DFT results

formula	space group	case	lab value	theory	remark	result
MnFeNi6	P4/mmm	biaxially strained by -1% in the (001) plane	-	DFT-PBE	-	magnetization M 1.22 μ_B/atom
Hf2TiVN4	P4mm	-	-	DFT (LDA)	-	DOS within ~0.2 eV of EF 0.512 states/eV per atom
zinc blende BP	F-43m	-	bulk modulus 173 GPa	DFT-r2SCAN	-	bulk modulus B 170 GPa
Hg3Bi	Fm-3m	-	-	DFT-PBE	-	cell volume per atom 27.7 Å^3/atom
CrB-type YSi	Cmcm	-	-	DFT-PBE	-	cell volume per atom 21.7 Å^3/atom
ZnGeN2	R3m	-	ZnGeN2 (Pna21): volume 11.40 Å³/atom (diffraction)	DFT (LDA)	-	cell volume per atom 11.2 Å^3/atom
matlockite (PbFCl)	P4/nmm	-	volume 20.32 Å³/atom (diffraction)	DFT-r2SCAN	-	cell volume per atom 20.4 Å^3/atom
Li2NbBiO6	R3	R3-ordered, unlike-pair fraction 23%	-	DFT-PBEsol	-	theoretical density 5.784 g cm⁻³; average nearest-neighbour interatomic distance 1.929 angstrom; a-axis lattice constant 5.278 angstrom; cell length c 29.40 angstrom
HfZrSn2O8	P-4m2	-	-	DFT-PBEsol	doubtful	hole conductivity effective mass (directional harmonic mean) 2.040 mₑ
Sr2TiMnO6	Fm-3m	biaxially strained by -2.4% in the (001) plane	-	DFT (LDA)	-	magnetization M 0.30 μ_B/atom
AgCrMn3O8	C2/m	-	-	DFT-PBEsol	-	average Ag-site bond length (6 nearest neighbors) 2.494 angstrom
TlGaSeTe	Cm	-	-	DFT-PBEsol	-	computed Eg 0.00 eV